First-principles data

Q: What does HSE06@PBE give for trigonal CaZn2S2Se (No. 156)?
A: The calculated bandgap energy is 2.64 eV.

Q: What does vdW-DF2 give for Ti4ZnGeC2 (P-6m2)?
A: The calculated bandgap energy is 0.00 eV.

Q: What does HSE06@PBE give for CaCl2-type CaBr2 (Pnnm)?
A: The calculated bandgap energy is 5.97 eV.

Q: What does r2SCAN0 give for a free-standing 2D crystal of manganese dibromide (in-plane strain: +1.5%, biaxial)?
A: The calculated bandgap energy is 5.78 eV.

Task: estimate the HSE06 hybrid DFT result for cubic Sr2Si (Fm-3m).
Answer: calculated bandgap energy 0.78 eV

Q: What does WC give for hexagonal tantalum diboride (No. 194)?
A: The calculated bandgap energy is 0.00 eV.
When TaB2 (P6/mmm) is measured, the band gap is 0 eV (metallic, no gap).

Task: estimate the HSE06@PBE result for monoclinic Zn2SO (No. 8).
Answer: calculated bandgap energy 2.66 eV
When ZnO0.5S0.5 (alloy) is measured, the band gap is 2.6 eV (films by pulsed laser deposition and ALD).

Q: What does GW (G0W0@LDA) give for hexagonal tungsten(IV) sulfide (No. 194) ((0001) plane strained biaxially by +2.4%)?
A: The calculated bandgap energy is 1.23 eV.
As measured, unstrained WS2 (P63/mmc) has a band gap of 1.35 eV (indirect, bulk).

Task: estimate the DFT (PBE) result for monoclinic IrPdGeSi (No. 6) ((100) plane strained biaxially by +2.4%).
Answer: calculated bandgap energy 0.00 eV

Task: estimate the LAK result for rhombohedral Ti4WC5 (No. 166) ((0001) plane strained biaxially by +1.6%).
Answer: calculated bandgap energy 0.00 eV

Q: What does PW91 give for TaW (Cmme)?
A: The calculated bandgap energy is 0.00 eV.

Q: What does r2SCAN meta-GGA give for trigonal GaAl2AsSb2 (No. 156) ((0001) plane strained biaxially by -2.25%)?
A: The calculated bandgap energy is 0.77 eV.

Q: What does DFT (PBEsol) give for rhombohedral ZrTa4C5 (No. 166) (+3% biaxial strain in (0001), no Poisson relaxation)?
A: The calculated bandgap energy is 0.00 eV.

Q: What does RPBE give for rhombohedral silver bismuth sulphide (No. 166) (initial structure: P-3m1)?
A: The calculated bandgap energy is 0.52 eV.
When AgBiS2 (alloy, Fm-3m) is measured, the band gap is 0.79 eV (photothermal deflection spectroscopy).

Task: estimate the HSE06 hybrid DFT result for α-quartz germanium oxide (No. 152).
Answer: calculated bandgap energy 5.35 eV
As measured, GeO2 (P3121) has a band gap of 6.6 eV (hexagonal, quartz type).

Task: estimate the HSE06 hybrid DFT result for tetragonal Na2SrV4O12 (No. 125) (+3% axial strain in the [110] direction).
Answer: calculated bandgap energy 4.49 eV